Task: estimate the rSCAN result for HgMgSi2P4 [I-4] (remark: doubtful: it includes the strain energy of another functional's geometry).
Answer: formation energy per atom -0.33 eV atom⁻¹

Task: estimate the DFT (PBEsol) result for MgCaSeS [Amm2] (-1.2% uniaxial strain along [010]) (remark: without LO-TO splitting).
Answer: top zone-centre optical mode 349 1/cm

Q: What does HSE06 hybrid DFT give for Al4W2Nb3Ti3 [I4/mmm]?
A: The formation energy per atom is -0.27 eV atom⁻¹.

Task: estimate the r2SCAN meta-GGA result for In2Mg2IBr3Cl2 [Fmmm].
Answer: electron effective mass 0.32 m₀

Q: What does EAM (force field) give for PdPt5Ag2 [P2/m]?
A: The volume is 15.2 Å³/atom.

Task: estimate the HSE06 hybrid DFT result for Hf2BTe [R-3m] (remark: without LO-TO splitting).
Answer: top zone-centre optical mode 543 1/cm

Q: What does DFT (PBEsol) give for Co2RhNi3Cd6 [Immm]?
A: The DOS within ~0.4 eV of E_F is 1.035 states/eV per atom and the highest spin magnetic moment among all atomic sites is 0.169 Bohr magnetons.

Q: What does optB86b-vdW give for Ir2Co [P-3m1]?
A: The calculated bandgap energy is 0.00 eV.

Q: What does SCAN+rVV10 give for CaPtH2 [R-3m]?
A: The orientationally averaged effective hole mass (harmonic average) is 0.328 m₀.

Task: estimate the r2SCAN meta-GGA result for InVZr2 [P4/mmm] (on the lattice of Zr2TaIn).
Answer: DOS within ~0.2 eV of E_F 0.586 states/eV per atom, average band velocity magnitude at E_F 3.136 10⁵ m/s, DOS spin polarization near E_F -55.30 % and highest spin magnetic moment among all atomic sites 2.167 Bohr magnetons

Q: What does PET-OMat-S+D3(BJ) (machine-learned potential) give for GaAuMg2Se4 [I-42m]?
A: The G_VRH is 16.49 GPa, the Young's modulus E in the Hill approximation is 45.08 GPa, the stiffness matrix element C11 is 72.04 GPa, the stiffness matrix element C12 is 53.75 GPa, the stiffness matrix element C13 is 47.46 GPa and the stiffness matrix element C33 is 67.20 GPa.

Task: estimate the r2SCAN+rVV10 result for Al3CuNiRh [P4mm].
Answer: DOS within ~0.2 eV of E_F 0.282 states/eV per atom

Q: What does HSE06 hybrid DFT give for Al3CuP2Se2 [P-4m2]?
A: The calculated bandgap energy is 1.92 eV.

Task: estimate the r2SCAN meta-GGA result for HfTiCN [Pmm2] (on the lattice of TiNbCN).
Answer: DOS within ~0.2 eV of E_F 0.556 states/eV per atom, average band velocity magnitude at E_F 2.969 10⁵ m/s, intraband plasma frequency ω_p (isotropic average) 3.727 eV and ρ × λ (directional average) 12.65 10⁻¹⁶ Ω m²

Task: estimate the optB88-vdW result for AgScSe2 [R3m].
Answer: volume 24.2 Å³/atom

Task: estimate the PET-OMAD-S (machine-learned potential) result for SiC [P3m1] (+3% uniaxial strain along [11-20], other dimensions held) (remark: without LO-TO splitting).
Answer: top zone-centre optical mode 892 1/cm
As measured, unstrained SiC (3-layer polytype, F-43m) has a highest zone-centre phonon of 795 cm⁻¹ (Raman).